## Cu2CdSnS2Te2 (space group Fmm2), at 1 GPa
PET-OMat-S (machine-learned potential) results
remark: without LO-TO splitting
top optical phonon: 280 cm-1

## BiCs<sub>2</sub>F<sub>5</sub>O (space group I4mm, #107)
r²SCAN results
lattice constant a: 6.504 Å
density: 4.786 g/cm³
mean distance to the nearest neighbour: 2.289 Å

## AuCu<sub>6</sub>Ge (space group P-6m2, #187)
HISS results
computed band gap: 0.00 eV

## K2TeBr4 (space group I4/mmm)
DFT-LDA results
mean electron mass: 0.46 m_e

## Al<sub>3</sub>O<sub>8</sub>ScZn<sub>2</sub> (space group R-3m, #166)
SG4 results
volume: 10.0 Å³/atom

## Ti3VNiZn (space group Imm2)
r²SCAN+rVV10 results
density of states within about 0.4 eV of the Fermi level: 0.907 states/eV per atom

## Cl<sub>2</sub>HgSb<sub>2</sub>Se<sub>2</sub> (space group C2/m, #12)
HSE results
remark: doubtful: it includes the strain energy of another functional's geometry
energy of formation: -0.45 eV/atom

## AlAsO<sub>6</sub>Sr<sub>2</sub> (space group Fm-3m, #225), under uniaxial strain of +2% in the [111] direction
GGA-PBEsol results
remark: doubtful
static permittivity: 19.2

## W-phase MgYZn<sub>2</sub>
DFT-LDA results
density of states within about 0.2 eV of the Fermi level: 0.345 states/eV per atom
mean Fermi velocity: 7.714 10⁵ m/s

## Se<sub>4</sub>Sn<sub>3</sub>Te<sub>2</sub> (space group P-3m1, #164)
DFT-LDA results
remark: doubtful: it relaxed to a cell whose proportions differ from the given one's by over 8%
energy of formation: -0.25 eV/atom

## Hf4Nb4InGa (space group Cmmm)
GGA-PBEsol results
energy of formation: -0.17 eV/atom

## MgO<sub>4</sub>Y<sub>2</sub> (space group Fd-3m, #227)
GGA-PBEsol results
lowest optical phonon at the zone centre (negative if imaginary): 63.28 cm⁻¹
mean electronic relative permittivity: 3.766
long-wavelength refractive index (mean over directions): 1.941
birefringence (extraordinary less ordinary index): 0.000

## Cd<sub>3</sub>HgSe<sub>6</sub>Zn<sub>2</sub> (space group Cm, #8)
PET-OMat-S (machine-learned potential) results
elastic Debye temperature: 196.0 K

## 1T-HfSe<sub>2</sub> (space group P-3m1, #164), under uniaxial strain of -1.6% in the [1-100] direction
HSE06+D3 results
computed band gap: 0.96 eV
experiment: HfSe2 (P-3m1): band gap = 1.13 eV (n-type)

## As<sub>4</sub>B<sub>2</sub>Ga<sub>3</sub>Sb (space group Imm2, #44)
GGA-PBEsol results
volume: 19.6 Å³/atom

## AlNbO<sub>4</sub> (space group F-43m, #216)
GGA-PBEsol results
remark: doubtful
hole mass (harmonic mean over directions): 2.322 m_e

## CdPb2I6 (space group C2/m)
MS0 results
hole mass (harmonic mean over directions): 0.797 m_e

## Al<sub>5</sub>NiSc<sub>3</sub> (space group P-62m, #189)
r²SCAN results
volume: 17.6 Å³/atom

## B<sub>2</sub>LaPRh<sub>2</sub> (space group I4/mmm, #139)
HSE results
remark: without LO-TO splitting
top optical phonon: 549 cm-1

## AlBaHSn (space group P3m1, #156)
GGA-PBEsol results
shear modulus (Hill average): 33.74 GPa
Young's modulus (Hill average): 80.32 GPa
elastic constant C11: 114.7 GPa
elastic constant C12: 26.76 GPa
elastic constant C13: 22.27 GPa

## HfMoN2 (space group P312)
GGA-PBEsol results
volume: 10.7 Å³/atom

## Hg<sub>2</sub>MgTe<sub>3</sub> (space group Imm2, #44)
mBJ results
hole mass (harmonic mean over directions): 0.228 m_e

## Ba4BiTaO8 (space group Cmmm)
r²SCAN+D3(BJ) results
remark: doubtful
hole mass (harmonic mean over directions): 0.659 m_e

## LaTi3 (space group Cmmm)
BEEF-vdW results
energy of formation: 0.36 eV/atom

## Cu<sub>7</sub>Si (space group Fm-3m, #225), under uniaxial strain of -1% in the [110] direction
GGA-PBEsol results
lowest optical phonon at the zone centre (negative if imaginary): 85.34 cm⁻¹

## Y2MoNbSi2 (space group P-4m2)
PET-OMat-S (machine-learned potential) results
remark: without LO-TO splitting
top optical phonon: 315 cm-1

## Zr4S5Te3 (space group P3m1)
DFT-LDA results
density of states within about 0.4 eV of the Fermi level: 0.355 states/eV per atom

## Rh5Pt (space group P4/mmm)
MS-PBEl results
density of states within about 0.2 eV of the Fermi level: 1.286 states/eV per atom

## ordered Mg<sub>0.25</sub>Cd<sub>0.75</sub>S<sub>0.5</sub>Te<sub>0.25</sub>Se<sub>0.25</sub> (space group Cm, #8)
MACE-MPA-0+D3(BJ) (machine-learned potential) results
bulk modulus: 49 GPa

## Cd2ZnSSe2 (space group P3m1)
HSE results
computed smallest direct gap: 1.626 eV

## Ga<sub>2</sub>LiPd (space group Fm-3m, #225)
PET-OMat-S (machine-learned potential) results
volume: 14.7 Å³/atom
experiment: volume = 13.87 Å³/atom (diffraction)

## ordered SrS<sub>0.5</sub>Se<sub>0.5</sub> (space group R3m, #160)
HSE results
computed band gap: 3.31 eV